{"compound": "K2CoI4", "space_group": "P21/m, no. 11", "system": "biaxially strained by -0.8% in the (001) plane", "method": "DFT-PBEsol", "volume [Å³/atom]": 38.7}
{"compound": "Ca3AsPO8", "space_group": "R3m, no. 160", "system": "uniaxial strain ∥ [11-20]: +1%", "method": "PET-OMAD-S (machine-learned potential)", "volume [Å³/atom]": 12.1}
{"compound": "L12 TaCo3", "system": "biaxially strained by -0.75% in the (110) plane", "method": "CHGNet 0.3.0 (machine-learned potential)", "volume [Å³/atom]": 12.0, "expt.": "unstrained TaCo3 (Pm-3m): volume = 12.36 Å³/atom (diffraction)"}
{"compound": "InGa3As3Bi", "space_group": "Amm2", "system": "at 2 GPa", "method": "SevenNet-0 (machine-learned potential)", "volume [Å³/atom]": 26.4}
{"compound": "K2NiF4-type calcium orthogermanate", "system": "at 10 GPa", "method": "PET-MAD-S 1.6 (machine-learned potential)", "volume [Å³/atom]": 11.0, "expt.": "Ca2GeO4 (Pnma) at ambient pressure: volume = 14.46 Å³/atom (295 K, diffraction)"}
{"compound": "Sc2GeSi", "space_group": "Amm2", "method": "MACE-MPA-0 (machine-learned potential)", "volume [Å³/atom]": 18.6}
{"compound": "CdZnTe2", "space_group": "P3m1, no. 156", "method": "BLYP", "volume [Å³/atom]": 35.2}
{"compound": "hexagonal tungsten disilicide", "method": "optB88-vdW", "volume [Å³/atom]": 13.8, "expt.": "WSi2 (I4/mmm): volume = 13.48 Å³/atom (diffraction)"}
{"compound": "Ag3AuCu2Sn2", "space_group": "Amm2, no. 38", "system": "at 15 GPa", "method": "DFT-PBEsol", "volume [Å³/atom]": 15.3}
{"compound": "Sr2HfSnO6", "space_group": "P4/mbm, no. 127", "method": "SevenNet-l3i5+D3(BJ) (machine-learned potential)", "volume [Å³/atom]": 13.6}
{"compound": "Co3NiSi4", "space_group": "R3, no. 146", "system": "uniaxial strain ∥ [0001]: -1.2%", "method": "DFT (LDA)", "volume [Å³/atom]": 10.4}
{"compound": "SnGeSi2S8", "space_group": "Imm2, no. 44", "method": "DFT-PBEsol", "volume [Å³/atom]": 19.4}
{"compound": "CaSnZnO3", "space_group": "P4mm, no. 99", "system": "at 4 GPa", "method": "rev-vdW-DF2", "volume [Å³/atom]": 14.2}
{"compound": "BaPb", "space_group": "Cmcm, no. 63", "method": "DFT-PBEsol", "volume [Å³/atom]": 40.3}
{"compound": "ScNbZr2F6", "space_group": "Amm2, no. 38", "method": "r²SCAN+rVV10", "remark": "doubtful: the cell's symmetry or starting geometry may have kept it from a lower structure", "volume [Å³/atom]": 15.2}
{"compound": "SrHg", "space_group": "Pm-3m, no. 221", "method": "PW91", "volume [Å³/atom]": 32.3, "expt.": "volume = 30.93 Å³/atom (diffraction)"}
{"compound": "TiTaNb2N4", "space_group": "P3m1, no. 156", "system": "biaxially strained by +3% in the (0001) plane", "method": "r²SCAN+D3(BJ)", "volume [Å³/atom]": 10.7}
{"compound": "AgAl3", "space_group": "C2/m, no. 12", "method": "EAM (force field)", "volume [Å³/atom]": 16.6}
{"compound": "Ge3Si7", "space_group": "Cm", "system": "-0.8% uniaxial strain along [010]", "method": "SevenNet-l3i5 (machine-learned potential)", "volume [Å³/atom]": 21.3}
{"compound": "Ba2YGaTe5", "space_group": "Cmc21, no. 36", "method": "DFT (LDA)", "volume [Å³/atom]": 33.4, "expt.": "volume = 34.73 Å³/atom (153 K, diffraction)"}
{"compound": "Cu2Sb", "space_group": "P4/nmm", "method": "DFT-PBEsol", "volume [Å³/atom]": 15.8, "expt.": "volume = 16.28 Å³/atom (diffraction)"}
{"compound": "SnC3Si", "space_group": "R3m, no. 160", "system": "at 12 GPa", "method": "MACE-MPA-0 (machine-learned potential)", "volume [Å³/atom]": 11.1}
{"compound": "zinc-blende indium bismuthide", "method": "DFT-PBEsol", "volume [Å³/atom]": 37.6, "expt.": "InBi (P4/nmm): volume = 29.88 Å³/atom (diffraction)"}
{"compound": "HfZr2N3", "space_group": "P-3m1, no. 164", "method": "DFT-r2SCAN", "volume [Å³/atom]": 11.9}
{"compound": "Pb5P", "space_group": "R32", "method": "DFT-PBE", "volume [Å³/atom]": 28.9}
{"compound": "wurtzite aluminum arsenide", "space_group": "P63mc, no. 186", "method": "MS2", "volume [Å³/atom]": 23.0, "expt.": "AlAs (F-43m): volume = 22.67 Å³/atom (diffraction)"}
{"compound": "LiGaS2", "space_group": "P3m1", "method": "SevenNet-l3i5 (machine-learned potential)", "volume [Å³/atom]": 22.1, "expt.": "LiGaS2 (Pna21): volume = 19.90 Å³/atom (diffraction)"}
{"compound": "TaVSe5", "space_group": "Pm, no. 6", "system": "at 1 GPa", "method": "DFT-PBE", "volume [Å³/atom]": 24.7}
{"compound": "Ta4NbN5", "space_group": "Amm2, no. 38", "system": "biaxially strained by -3% in the (001) plane", "method": "DFT-PBE", "volume [Å³/atom]": 10.5}
{"compound": "Hf3Ti3C4", "space_group": "P3m1, no. 156", "system": "at 4 GPa", "method": "DFT-r2SCAN", "volume [Å³/atom]": 13.5}
{"compound": "B2 RuTi", "space_group": "Pm-3m", "method": "PET-OMat-S (machine-learned potential)", "volume [Å³/atom]": 14.6, "expt.": "volume = 14.42 Å³/atom (diffraction)"}
{"compound": "AgCrSSe", "space_group": "R3m, no. 160", "method": "MACE-MPA-0 (machine-learned potential)", "volume [Å³/atom]": 20.2}